First-principles data

MoO$_3$ (P6$_3$), +2.4% isotropic strain within the (10$\bar{1}$0) plane by optB88-vdW => calculated minimum direct band gap 2.631 eV [experiment: MoO3 (orthorhombic alpha-MoO3, Pnma): smallest direct gap = 3.2 eV (nanostructure, diffuse reflectance spectroscopy)]